Calculated properties

Calculations on BN (No. 187) with HSE yield a calculated smallest direct gap of 5.809 eV. In experiments on BN (hexagonal (layered), P63/mmc), the smallest direct gap is 6.42 eV (film, 300 K, photocurrent excitation spectroscopy).

Calculations on the Ge₂SnTe₃(010) surface (No. 8) (thickness t = 8.6 Å) with GGA-PBE yield a calculated smallest direct gap of 0.671 eV.